DFT results

[mBJ] GeSi5N8 (Pm), +3% uniaxial strain along [010]: computed minimum direct energy gap = 5.020 eV
[DFT (PBEsol)] Zr2NbN3 (I4/mmm), +1.5% uniaxial strain along [001], other dimensions held: DOS within ~0.2 eV of E_F = 0.406 states/eV per atom
[DFT (r2SCAN)] Sc3Ga2Al3N8 (scandium gallium aluminum nitride) (Cm): heat of formation = -1.35 eV atom⁻¹
[DFT (r2SCAN)] Sc2InGaO6 (scandium indium gallium oxide) (R3), +3% uniaxial strain along [1-100], other dimensions held: total (electronic + ionic) dielectric constant = 18.4
[SevenNet-0 (machine-learned potential)] SrPbTi2O6 (strontium lead titanium oxide) (P4/mmm): heat of formation = -2.76 eV atom⁻¹
[PET-OMAD-S (machine-learned potential)] Mg2ZnO3 (magnesium zinc oxide) (P-3m1), +2% uniaxial strain along [0001], other dimensions held: strain energy = 3.867 meV/atom, applied uniaxial stress (σ > 0 for tension) = 6.388 GPa
[DFT (PBE)] fcc Ni: cell parameter a = 3.518 Å, ρ = 8.952 g/cm³, mean nearest-neighbour distance = 2.488 Å [experiment: a = 3.524 Å (fcc, 298 K), density = 8.9 g/cm³ (cubic, 293 K)]
[SevenNet-0+D3(BJ) (machine-learned potential)] AlTaO4 (aluminum tantalum oxide) (C2/c), at 3 GPa: H − H(P-4m2) = -170.1 meV/atom
[rVV10] PdSe2 (palladium selenide) (P6_3/mmc): ρ = 6.687 g/cm³, mean nearest-neighbour distance = 2.603 Å, cell parameter a = 3.686 Å, c lattice constant = 11.16 Å, shortest interatomic distance involving Pd = 2.603 Å [experiment: PdSe2 (distorted pyrite-type orthorhombic, Pbca): density = 6.77 g/cm³]
[DFT (PBE)] Mn2CoGaN (manganese cobalt gallium nitride) (P4/mmm), +4.5% shear strain between [100] and [001]: magnetic moment = 0.57 μB per atom
[DFT (PBEsol)] BaHF (F-43m): electron band mass = 1.64 m_e
[DFT (PBEsol)] Ga3AlAs4 (P3m1): heat of formation = -0.33 eV atom⁻¹
[MACE-MPA-0 (machine-learned potential)] Nb-Ru-Co compound NbRu2Co (P4/mmm): bulk modulus B_0 = 253 GPa
[DFT (PBE)] Ga3In3NSb5 (Cm): ρ = 5.591 g/cm³, mean nearest-neighbour distance = 2.505 Å, cell parameter a = 14.31 Å, b-axis lattice constant = 4.370 Å, c lattice constant = 12.26 Å, β (conventional cell) = 114.4 deg
[B3LYP] zinc-blende GaN (F-43m): computed bandgap energy = 2.99 eV [experiment: band gap = 3.3 eV (zincblende, 0 K)]
[DFT (PBEsol)] Zr4CN3 (Pm-3m): heat of formation = -1.74 eV atom⁻¹
[SevenNet-l3i5 (machine-learned potential)] SnHfGa2Cu2O8 (Imm2): volume per atom = 11.9 Å^3/atom
[PBE0@PBE] MoWSSe3 (P3m1): computed minimum direct energy gap = 2.779 eV
[SevenNet-l3i5 (machine-learned potential)] NbAs (niobium arsenide) (Fm-3m): heat of formation = -0.41 eV atom⁻¹
[MACE-MPA-0 (machine-learned potential)] Si3CO8 (C2), +1.5% biaxial strain in the (001) plane: strain energy = 1.755 meV/atom, mean in-plane normal stress in the tension-positive convention = 1.489 GPa
[DFT-LDA] orthorhombic Mo2C: cell parameter a = 4.690 Å, b-axis lattice constant = 5.966 Å, c lattice constant = 5.149 Å, ρ = 9.401 g/cm³, mean nearest-neighbour distance = 2.075 Å, shortest C–neighbor distance in the first coordination shell = 2.075 Å [experiment: a = 4.733, b = 6.029, c = 5.205 Å (orthorhombic beta phase, 300 K, Pbcn setting, powder XRD, on the paper's own axes), density = 9.18 g/cm³ (orthorhombic, 298 K)]
[PBE+D3(BJ)] Se (P3_121): bulk modulus B_0 = 28 GPa [experiment: bulk modulus = 7.9 GPa (hexagonal, piston displacement)]
[DFT (PBEsol)] K2TaBiO6 (potassium tantalum bismuth oxide) (Amm2): heat of formation = -1.92 eV atom⁻¹
[revPBE] Cr3RuAs4 (P2/m): DOS within ~0.2 eV of E_F = 0.562 states/eV per atom, DOS spin polarization near E_F = 18.25 %, maximum site-projected spin moment = 2.539 μB